Compound, Space group, System, Functional, Remark, Result, experimental value
monoclinic tungsten disilicide, No. 12, dilute As dopant, DFT-PBEsol, -, E_sol(As) 0.88 eV; dissolution energy of arsenic at saturation 0.93 eV; As-induced volume change per dopant atom 3.2 Å3; heat of solution at saturation minus that from the element 0.05 eV, -
Mg3CdS4, P-43m, N on S's site, "r²SCAN, against HSE06's band edges", -, donor level below the CBM 3.10 eV; deepest defect level measured from the nearest band edge 1.17 eV; N acceptor level above the valence band maximum 1.17 eV, -
PbZr3O2, P63/mmc, -, DFT-r2SCAN, -, magnetic moment per atom 0.0 Bohr magnetons per atom, -
orthorhombic Cs2CaSiO4, No. 29, "(012) surface plane, same orientation, cut at a different position", DFT-r2SCAN, perhaps lowered by a distortion, surface energy 0.6 J/m², -
rhombohedral thallium bismuth sulfide, No. 166, -, r²SCAN+rVV10, -, magnetic moment per atom 0.0 Bohr magnetons per atom, -
tetragonal Sc4Fe3Co, No. 129, -, DFT-r2SCAN, -, G-modulus 52 GPa; Young's modulus E 130 GPa, -
rhombohedral RaBON, No. 167, -, r²SCAN+D4, -, volume per atom 16 Å3/atom, -
Al4SiC4, Pmmn, -, DFT (LDA), -, bulk elastic modulus 182 GPa, "Al4SiC4 (P63mc): bulk modulus = 182 GPa (powder, 295 K, energy-dispersive synchrotron X-ray diffraction to 6 GPa)"
orthorhombic SrNbO3, No. 63, -, DFT-r2SCAN, -, bulk elastic modulus 179 GPa, -
Ba3NiCu2, Cmcm, -, DFT-r2SCAN, -, ρ 4.95 g/cm³; E_hull (compound itself excluded from the hull) 76 meV/atom; cohesive energy 3.05 eV per atom; density of states at the Fermi level 0.75 per eV per atom, -
rhombohedral Fe8Ga, No. 148, (2-1-13) surface plane, DFT-r2SCAN, -, work function 4.8 eV, -
monoclinic Sr5Hf2N6, No. 12, -, DFT-r2SCAN, -, magnetic moment per atom 0.0 Bohr magnetons per atom, -
RbLi2Sc3O6, R3m, -, r²SCAN+rVV10, -, magnetic moment per atom 0.0 Bohr magnetons per atom, -
LaYbNiN, Cmcm, -, DFT-r2SCAN, -, ρ 8.47 g/cm³; E_hull (compound itself excluded from the hull) 28 meV/atom; cohesive energy 4.75 eV per atom; density of states at the Fermi level 0.88 per eV per atom, -
monoclinic aluminum vanadate, No. 12, -, DFT-r2SCAN, -, magnetic moment per atom 0.0 Bohr magnetons per atom, -
tetragonal GaSnBi, No. 107, (110) surface plane, RPBE, -, surface energy 0.2 J/m², -
hexagonal Ba2BiRuO6, No. 194, -, DFT-HSE06, -, calculated smallest valence-to-conduction band separation at the same k-point 0.87 eV, -
NaAg3Hg2Ge2S8, P-4, -, DFT-r2SCAN, -, heat of formation -0.4 eV per atom, -
tetragonal beryllium molybdate, No. 82, -, r²SCAN+rVV10, -, volume per atom 17 Å3/atom, -
monoclinic Cs2Sc4O7, No. 12, -, r²SCAN+rVV10, -, heat of formation -3.3 eV per atom, -
triclinic Mg16Ge10Si6AsN31, No. 1, -, DFT-r2SCAN, -, ion-clamped dielectric constant (r²SCAN) 4.63, -
cubic Ag3Ta4O12, No. 204, "neutral O monovacancy (V_{O}), under oxygen-rich conditions", DFT-r2SCAN, -, defect formation enthalpy ΔH_f 1.6 eV, -
rhombohedral AlSbO3, No. 148, -, "the RPA on parting layers (on PBEsol's orbitals, with r²SCAN+rVV10's spacing and relaxation)", -, RPA interlayer binding energy 8.7 meV/Å^2, -
tetragonal Li4CuGa2SbS8, No. 111, (001) surface plane, DFT-r2SCAN, -, surface energy 0.5 J/m², -
triclinic OsIrSiP7, No. 1, (021) surface plane, DFT-r2SCAN, may be polar, surface energy 1.6 J/m², -
hexagonal TiBeSi, No. 194, (11-28) surface plane, DFT-r2SCAN, -, surface energy 2.1 J/m², -
Chevrel-phase KMo6S8, -, (10-11) surface plane, RPBE, -, RPBE adsorption energy of H 0.24 eV, -
Ta4SbSe, P4mm, -, DFT-r2SCAN, -, heat of formation -0.3 eV per atom, -
orthorhombic Bi2Mg4O9, No. 60, -, DFT-r2SCAN, -, elongation of the crystal's equilibrium form 1.02; flatness of the Wulff polyhedron 1.02; dominant facet family's share of the equilibrium crystal shape (ECS) area 30 %; average surface energy of the equilibrium crystal shape 1.32 J/m²; ΔE_f (5 nm particle) -1.897 eV per atom; Wulff crystal sphericity 0.95, -
monoclinic PbHf2O5, No. 14, -, DFT-r2SCAN, -, G-modulus 44 GPa; Young's modulus E 107 GPa, -
trigonal Bi6Sc5IrTe6O36, No. 150, (01-12) surface plane, DFT-r2SCAN, may be polar, surface energy 0.9 J/m², -
monoclinic Na2ZnGeS4, No. 7, -, DFT-HSE06, -, calculated smallest valence-to-conduction band separation at the same k-point 3.72 eV; calculated fundamental gap including spin–orbit effects 3.71 eV, -